Computed values

Crystal, Space group, Theory, Remark, Result, experiment
α-Na2B4O7, P-1, optB88-vdW, -, lattice parameter along the a axis 6.534 Å; b lattice parameter 8.590 Å; c-axis lattice parameter 10.475 Å; unit-cell parameter α 93.44 deg; lattice parameter β 94.87 deg; γ 90.65 deg, -
monoclinic TlAsS2, P2_1/c, hybrid DFT (HSE06), -, lattice parameter along the a axis 6.318 Å; b lattice parameter 11.521 Å; c-axis lattice parameter 12.925 Å; lattice parameter β 105.00 deg, -
orthorhombic NiLaC2, Amm2, vdW-DF3-opt2, -, lattice parameter along the a axis 3.959 Å; b lattice parameter 4.545 Å; c-axis lattice parameter 6.107 Å, "a = 3.96, b = 4.564, c = 6.203 Å (orthorhombic Amm2, powder XRD, on the paper's own axes)"
C15 Mo2Hf, -, OFR2, -, lattice parameter along the a axis 7.507 Å, a = 7.577 Å (diffraction)
V2CAs, P63/mmc, LAK, -, lattice parameter along the a axis 3.127 Å; c-axis lattice parameter 11.352 Å, "a = 3.11, c = 11.3 Å (MAX phase)"
gamma-InSe, R3m, RPBE, it relaxed far from the starting structure, lattice parameter along the a axis 4.150 Å; c-axis lattice parameter 31.398 Å, "a = 4 Å (rhombohedral, X-ray diffraction)"
orthorhombic NiYGe3, Cmmm, vdW-DF-cx, -, lattice parameter along the a axis 4.056 Å; b lattice parameter 21.484 Å; c-axis lattice parameter 4.041 Å, "a = 4.06, b = 21.529, c = 4.063 Å (SmNiGe3-type orthorhombic, powder XRD, on the paper's own axes)"
infinite-layer NiLaO2, -, r2SCAN+rVV10, -, lattice parameter along the a axis 3.944 Å; c-axis lattice parameter 3.343 Å, "a = 3.958, c = 3.363 Å (infinite-layer tetragonal, 300 K, powder XRD)"
D023 Al3Zr, I4/mmm, DFT (PBE), -, lattice parameter along the a axis 4.016 Å; c-axis lattice parameter 17.327 Å, "a = 4.01, c = 17.29 Å (Al3Zr type (D0_23))"
cubic Ga4Mn, Im-3m, rev-vdW-DF2, -, lattice parameter along the a axis 5.578 Å, "a = 5.596 Å (cubic PtHg4 type, 300 K, powder X-ray diffraction)"
orthorhombic Cr2SiO4, Fddd, BLYP, -, lattice parameter along the a axis 5.811 Å; b lattice parameter 10.403 Å; c-axis lattice parameter 11.014 Å, "a = 5.701, b = 9.585, c = 11.165 Å (diffraction, on the paper's own axes)"
monoclinic Ta2Ba3Se9, P2_1/c, hybrid DFT (HSE06), -, lattice parameter along the a axis 7.403 Å; b lattice parameter 12.571 Å; c-axis lattice parameter 17.808 Å; lattice parameter β 97.33 deg, "a = 7.358, b = 12.374, c = 17.593 Å (monoclinic Ba3TM2Se9 type, 273 K, single-crystal XRD, on the paper's own axes)"
L21 SnMnRh2, -, DFT (r2SCAN), -, lattice parameter along the a axis 6.257 Å, "a = 6.252 Å (L21, 298 K)"
Th3Si2, P4/mbm, DFT (PBEsol), -, lattice parameter along the a axis 7.748 Å; c-axis lattice parameter 4.116 Å, "a = 7.835, c = 4.154 Å (tetragonal)"
CeRu4P12, Im-3, rVV10, -, lattice parameter along the a axis 8.173 Å, a = 8.038 Å (X-ray diffraction)
cubic PbF2, Fm-3m, DFT (r2SCAN), -, lattice parameter along the a axis 5.921 Å, a = 5.94 Å